DFT results

Compound & Symmetry & Theory & Remark & Formation energy [eV/atom] & measured \\
\hline
Ba2SnTiO6 & P4mm & r2SCAN & - & -3.0 & - \\
TiMoS3Te & P3m1 & PBE+D3(BJ) & - & -0.9 & - \\
orthorhombic HfZrNb$_2$O$_8$ & Pmm2 & r2SCAN & doubtful: it includes the strain energy of another functional's geometry & -3.1 & - \\
orthorhombic TaNbSb$_2$ & Imm2 & PW91 & - & -0.1 & - \\
ThNi2 & P6/mmm & PBEsol & - & -0.4 & - \\
orthorhombic TaTi$_2$NbO$_8$ & Pmmm & BLYP & doubtful: it includes the strain energy of another functional's geometry & -3.0 & - \\
tetragonal KLaZr$_2$Se$_6$ & P4/mmm & PBE & doubtful: it includes the strain energy of another functional's geometry & -1.3 & - \\
hexagonal Mg$_4$MnRh & P6$_2$22 & PBE & - & -0.1 & - \\
tetragonal Pb$_2$HfZrO$_6$ & P4/mmm & PBE & - & -2.5 & - \\
orthorhombic NbW$_3$C$_2$N$_2$ & Pmm2 & PBEsol & - & -0.5 & - \\
LiZnSb & P4/nmm & PBE & - & -0.3 & - \\
rhombohedral AuInSTe & R3m & LDA & - & -0.2 & - \\
trigonal NiZnInAs & P3m1 & SevenNet-0 (machine-learned potential) & - & -0.2 & - \\
orthorhombic Ag$_3$Cu$_2$NiSn$_2$ & Pmm2 & r2SCAN+rVV10 & doubtful: it includes the strain energy of another functional's geometry & 0.1 & - \\
orthorhombic Ag$_3$Sb & Pmmn & SCAN & doubtful: it includes the strain energy of another functional's geometry & 0.0 & formation enthalpy = 1.13 kJ/mol (powder, EMF of galvanic cells) \\
skutterudite CoAs$_3$ & Im$\bar{3}$ & PBE & - & -0.3 & - \\